DFT-HSE06 predicts that NiPdP (P-62m) has a density of states within about 0.2 eV of the Fermi level of 0.407 states/eV per atom. SevenNet-l3i5 (machine-learned potential) predicts that MgGa₂S₃Se (P1) (remark: without LO-TO splitting) has a highest zone-center phonon frequency of 341 cm⁻¹. DFT-PBEsol predicts that LaRu2SiAs (I4mm) (+0.5% biaxial strain in the (001) plane) has a density of states within about 0.2 eV of the Fermi level of 0.442 states/eV per atom, an energy relative to the unstrained cell of 0.811 meV/atom and a mean in-plane stress, positive in tension of 1.561 GPa. DFT-r2SCAN gives PbGe₂ (Imm2) a volume of 28.6 Å³ per atom. SevenNet-0 (machine-learned potential) predicts that TaNi₃Al₂ (P4/mmm) has a lowest optical phonon at the zone centre (negative if imaginary) of 74.87 cm⁻¹. DFT-PBEsol gives MgCd₅Se₄Te₂ (P31m) a hole mass (harmonic mean over directions) of 0.217 m_e, a shear modulus (Hill average) of 14.18 GPa, a Young's modulus (Hill average) of 38.62 GPa, an elastic constant C11 of 66.56 GPa and an elastic constant C12 of 39.08 GPa. DD-RSH-CAM+SOC predicts that Lu₂Si₂O₇ (C2/m) has a calculated band gap of 8.70 eV. In the lab, it shows an optical gap of 7.15 eV (10 K, exciton peak in synchrotron VUV luminescence excitation). DFT-r2SCAN gives Sr₂Au₃Ga (Pmm2) a volume of 25.4 Å³ per atom. r2SCAN+D3(BJ)-ATM predicts that Cs₂MgI₂Cl₂ (I4/mmm) (uniaxial [100] strain of -2.25%, laterally clamped) (remark: without LO-TO splitting) has a highest zone-center phonon frequency of 209 cm⁻¹. rMS-RPBEl gives Nb3V2Cr (Cmmm) a density of states within about 0.2 eV of the Fermi level of 1.527 states/eV per atom. DFT-PBEsol predicts that Sr₃CeHg₄ (Im-3m) has a calculated band gap of 0.00 eV. AM05 gives HfCuCd (P4/nmm) a density of states within about 0.2 eV of the Fermi level of 0.792 states/eV per atom. DFT-HSE06 gives Cd3STe2 (Imm2) (-3% biaxial strain in the (001) plane, other dimensions held) (remark: without LO-TO splitting) a highest zone-center phonon frequency of 283 cm⁻¹. HSE12 gives Sr₃Ag₂Zn (P2/m) a density of states within about 0.4 eV of the Fermi level of 0.658 states/eV per atom. DFT (LDA) gives Mg4ZnCdO6 (C2/m) a formation energy of -2.53 eV per atom. DFT-PBEsol predicts that LiCuSc₂S₄ (I-42m) (same cell size and shape as LiCuSc₂Se₄) (remark: without LO-TO splitting) has a highest zone-center phonon frequency of 300 cm⁻¹.